Q: What does MACE-MPA-0 (machine-learned potential) give for Cd₃Ga₂O₆ in R3m, rhombohedral?
A: The V/N is 13.8 Å³/atom.

Q: What does PBEsol give for Y₂ScAlO₆ in P4/mmm, tetragonal?
A: The V/N is 11.3 Å³/atom.

Task: estimate the PET-OMat-S (machine-learned potential) result for V₃Si₄As₂ in C222, orthorhombic.
Answer: V/N 13.5 Å³/atom

Q: What does MACE-MPA-0 (machine-learned potential) give for TaRu₂Ag in Fm3̄m, cubic (P = 10 GPa)?
A: The V/N is 15.1 Å³/atom.

Task: estimate the PBEsol result for Y₂GeO₅ in C2/c, monoclinic (-1.2% isotropic strain within the (100) plane).
Answer: V/N 13.7 Å³/atom
Experiment gives unstrained Y2GeO5 (C2/c) a volume of 14.09 Å³/atom (300 K, diffraction).

Q: What does PBE give for TiO₂(B) in C2/m, monoclinic?
A: The V/N is 12.2 Å³/atom.
In experiments on TiO2 (P42/mnm), the volume is 10.41 Å³/atom (diffraction).

Task: estimate the PBE+D3(BJ) result for InB3N4 in Imm2.
Answer: V/N 11.4 Å³/atom

Q: What does rev-vdW-DF2 give for Sb₄NBr in P3m1, trigonal?
A: The V/N is 25.1 Å³/atom.

Task: estimate the PBE result for InGaAsSb in Cm, monoclinic (+2% isotropic strain within the (010) plane).
Answer: V/N 30.7 Å³/atom

Q: What does PW91 give for WMoCuAl₅ in P4/mmm, tetragonal (+1.6% isotropic strain within the (001) plane)?
A: The V/N is 15.2 Å³/atom.

Task: estimate the PBE result for ScRuFe2O6 in R3 (remark: doubtful).
Answer: V/N 10.8 Å³/atom

Task: estimate the LDA result for VNb₂GeSi₅ in I4mm, tetragonal (P = 3 GPa).
Answer: V/N 13.8 Å³/atom

Q: What does r2SCAN+rVV10 give for Hf3ZrSe5Te3 in Pm (-3% biaxial strain in the (001) plane)?
A: The V/N is 26.3 Å³/atom.

Q: What does r2SCAN+D3(BJ) give for ordered Zr₀.₅Ti₀.₅I₄ in C2, monoclinic (-1.5% isotropic strain within the (100) plane)?
A: The V/N is 38.4 Å³/atom.

Q: What does vdW-DF-C09 give for Ge₂As₂STe₄ in R3m, rhombohedral?
A: The V/N is 26.8 Å³/atom.

Task: estimate the r²SCAN result for Ti₂V₂Si₃Ge in Pm, monoclinic (+1% uniaxial deformation along [010]).
Answer: V/N 14.2 Å³/atom

Q: What does SevenNet-l3i5 (machine-learned potential) give for Ta₃Nb₄VN₈ in Cm, monoclinic?
A: The V/N is 10.8 Å³/atom.

Task: estimate the SevenNet-0+D3(BJ) (machine-learned potential) result for BaSrZr₂O₆ in Cmmm, orthorhombic.
Answer: V/N 14.7 Å³/atom

Task: estimate the PBEsol result for LiNiSeTe in R3m, rhombohedral (P = 12 GPa).
Answer: V/N 15.7 Å³/atom

Q: What does PBE give for TiV₂NbO₈ in C2/m, monoclinic (-1% isotropic strain within the (010) plane)?
A: The V/N is 10.6 Å³/atom.

Q: What does PBEsol give for ordered Ge₀.₅Si₀.₅C in Pmm2, orthorhombic?
A: The V/N is 11.6 Å³/atom.

Q: What does PBEsol give for CaBSnN in P4/nmm, tetragonal?
A: The V/N is 17.2 Å³/atom.

Q: What does LDA give for rock-salt HfC in Fm3̄m, cubic?
A: The V/N is 11.9 Å³/atom.

Q: What does r²SCAN give for HfZrNb₂N₄ in Pmm2, orthorhombic (+1% isotropic strain within the (001) plane)?
A: The V/N is 11.4 Å³/atom.

Task: estimate the LDA result for PtPd in I4₁/amd, tetragonal.
Answer: V/N 14.4 Å³/atom

Q: What does PBE give for Li₂O in Pn3̄m, cubic?
A: The V/N is 12.5 Å³/atom.
Experimentally, Li2O (Fm-3m) has a volume of 8.26 Å³/atom (diffraction).

Q: What does PBEsol give for Mo₃Ru₆Ni in P3m1, trigonal (+1% uniaxial deformation along [11̄00])?
A: The V/N is 13.8 Å³/atom.

Q: What does MACE-MPA-0 (machine-learned potential) give for AgInOS in P3m1, trigonal?
A: The V/N is 20.4 Å³/atom.

Task: estimate the PBE result for ordered Sn₀.₅Ge₀.₅O₂ in Cmmm, orthorhombic.
Answer: V/N 11.3 Å³/atom

Q: What does MACE-MPA-0+D3(BJ) (machine-learned potential) give for ordered GaSe₀.₅S₀.₅ in P6₃mc, hexagonal?
A: The V/N is 23.6 Å³/atom.

Task: estimate the PBEsol result for Sr₂TiSnO₆ in Fm3̄m, cubic (+2% uniaxial deformation along [110]).
Answer: V/N 12.7 Å³/atom

Q: What does PET-OMat-S (machine-learned potential) give for PtPdSi₂ in P2₁/m, monoclinic (-1% isotropic strain within the (010) plane)?
A: The V/N is 15.1 Å³/atom.